Simulation summary

Ru2W (P6_3/mmc, #194) by r2SCAN meta-GGA → cell volume per atom 14.3 Å^3/atom
AlGaPSb (Pmm2, #25), biaxial ε_∥ = +1%, (010) plane by HSE06 hybrid DFT → calculated minimum vertical band gap 0.947 eV
ordered Mg0.75Zn0.25O (P4/nmm, #129) by HSE06 hybrid DFT → formation enthalpy -2.50 eV/atom
BiBa2SbO6 (R-3, #148) by SCAN+rVV10 → formation enthalpy -2.32 eV/atom
ZnW2Ti3 (Cmmm, #65) by MACE-MPA-0 (machine-learned potential) → Hill-averaged shear modulus G_H 62.52 GPa, isotropic Young's modulus in the Voigt–Reuss–Hill (VRH) scheme 162.2 GPa, Poisson's ratio (Voigt–Reuss–Hill average) 0.297, longitudinal sound speed in the polycrystalline material 4.612 km s⁻¹, transverse elastic wave velocity in the polycrystal 2.479 km s⁻¹, Debye temperature Θ_D from the average sound velocity 329.2 K
ZnCuAgSiS4 (I-4, #82) by rSCAN → calculated band-gap energy 1.56 eV
CdO (F-43m) by LAK → cell volume per atom 17.2 Å^3/atom [measured: CdO (Fm-3m): volume = 12.94 Å³/atom (diffraction)]
defect chalcopyrite zinc aluminum selenide by PET-OMat-S+D3(BJ) (machine-learned potential) → average κ_L at 300 K 7.836 W/mK, κ_ph(300 K) perpendicular to the c axis 7.568 W/mK, κ_ph ∥ c at 300 K 8.371 W/mK, isotopically pure lattice thermal conductivity κ_pure at 300 K, averaged over x, y and z 8.126 W/mK